First-principles data

Q: What does SevenNet-0 (machine-learned potential) give for a sheet of Y8Cl7F?
A: The E_f is -1.69 eV per atom.

Q: What does r2SCAN+D3(BJ) give for LiCs2SbI4Br2 (Pm, no. 6) (remark: doubtful: it includes the strain energy of another functional's geometry)?
A: The E_f is -1.42 eV per atom.

Task: estimate the GGA-PBE result for AgCuS (silver copper sulfide) (Cmcm, no. 63) (remark: doubtful: it includes the strain energy of another functional's geometry).
Answer: E_f -0.09 eV per atom

Q: What does SevenNet-0 (machine-learned potential) give for Mg4OF6 (P42/nmc, no. 137)?
A: The E_f is -3.27 eV per atom.

Task: estimate the GGA-PBEsol result for ZnCd4Te5 (R3m, no. 160).
Answer: E_f -0.37 eV per atom

Task: estimate the vdW-DF-cx result for Zn4Mg2S3Te3 (Cm, no. 8) (remark: doubtful: it includes the strain energy of another functional's geometry).
Answer: E_f -0.76 eV per atom

Q: What does revPBE give for VScSi4 (F222, no. 22) (remark: doubtful: it includes the strain energy of another functional's geometry)?
A: The E_f is -0.34 eV per atom.

Q: What does GGA-PBE give for GeSi5 (Imm2, no. 44) (remark: doubtful: it includes the strain energy of another functional's geometry)?
A: The E_f is 0.02 eV per atom.

Task: estimate the SevenNet-0 (machine-learned potential) result for GaInO3 (Cm, no. 8).
Answer: E_f -1.66 eV per atom

Q: What does GGA-PBEsol give for AlGa4N3P2 (R3m, no. 160)?
A: The E_f is -0.42 eV per atom.

Q: What does GGA-PBEsol give for Sn2SiGe5 (Ima2, no. 46) (remark: doubtful: it includes the strain energy of another functional's geometry)?
A: The E_f is 0.08 eV per atom.

Q: What does SevenNet-l3i5+D3(BJ) (machine-learned potential) give for Sn3Bi4GeO14 (R-3m, no. 166)?
A: The E_f is -1.57 eV per atom.

Q: What does GGA-PBE give for rock salt scandium monosulfide (Fm-3m, no. 225) (remark: doubtful: it includes the strain energy of another functional's geometry)?
A: The E_f is -1.89 eV per atom.
In the lab, it shows a formation enthalpy of -413 kJ/mol (powder, 298 K, mass-loss Knudsen effusion).

Task: estimate the GGA-PBEsol result for Co4Fe3 (I4mm, no. 107).
Answer: E_f 0.02 eV per atom

Task: estimate the GGA-PBE result for RuNiSi4 (P4/mmm).
Answer: E_f -0.35 eV per atom

Q: What does GGA-PBE give for GaAl4N5 (Imm2) (remark: doubtful: it includes the strain energy of another functional's geometry)?
A: The E_f is -1.13 eV per atom.

Q: What does GGA-PBE give for rock-salt YBi (Fm-3m)?
A: The E_f is -0.92 eV per atom.
As measured, it has a formation enthalpy of -44 kcal/mol, or -0.954 eV/atom (NaCl type).

Task: estimate the GGA-PBE result for Ta3WMo2 (Amm2) (remark: doubtful: it includes the strain energy of another functional's geometry).
Answer: E_f -0.08 eV per atom

Q: What does PET-OMAD-S (machine-learned potential) give for Li2SnN2 (P-3m1)?
A: The E_f is -0.38 eV per atom.

Q: What does PET-OMAD-S (machine-learned potential) give for Ga4P3N (P3m1, no. 156)?
A: The E_f is -0.28 eV per atom.

Task: estimate the LDA result for SrBaF2I2 (P21/m, no. 11) (remark: doubtful: it includes the strain energy of another functional's geometry).
Answer: E_f -3.08 eV per atom

Task: estimate the rev-vdW-DF2 result for SnVSe4 (P2/m, no. 10).
Answer: E_f -0.46 eV per atom

Task: estimate the PET-OMat-S (machine-learned potential) result for TiMoN (P3m1).
Answer: E_f -0.90 eV per atom

Task: estimate the GGA-PBEsol result for a freestanding sheet of Sb2S3 (antimony trisulfide).
Answer: E_f -0.26 eV per atom